Computed values

Task: estimate the HISS result for Cs2K2HgSb2 (space group R-3m).
Answer: theoretical electronic band gap 1.5 eV

Q: What does HISS give for BaPdGe (space group P2_13, cubic)?
A: The theoretical electronic band gap is 0.0 eV.

Q: What does HISS give for CoCu6Al (space group R-3m, rhombohedral)?
A: The theoretical electronic band gap is 0.0 eV.

Task: estimate the HSE06 result for a sodium ozonide(010) slab (space group Imm2, orthorhombic) (thickness t = 10.8 Å).
Answer: theoretical electronic band gap 0.0 eV

Task: estimate the HSE06 result for a HfPdAs(10-10) slab (space group P-62m, hexagonal) (thickness t = 23.0 Å).
Answer: theoretical electronic band gap 0.0 eV

Q: What does HSE06 give for CeBr3 (space group P63/m) (remark: doubtful: the run may have ended in a false, metastable or unconverged electronic or spin state)?
A: The theoretical electronic band gap is 3.7 eV.
In the lab, CeBr3 (P63/m) shows an optical gap of 3.6 eV (film, lowest absorption peak).

Q: What does HSE06 give for a (110)-oriented film of Ti4AgZn (~8 Å thick, outermost Ag replaced by Au)?
A: The theoretical electronic band gap is 0.0 eV.

Q: What does PBEsol give for an ordered LaIn0.25Ga0.75(11-20) slab (space group R-3m, rhombohedral) (thickness t = 10.6 Å)?
A: The theoretical electronic band gap is 0.0 eV.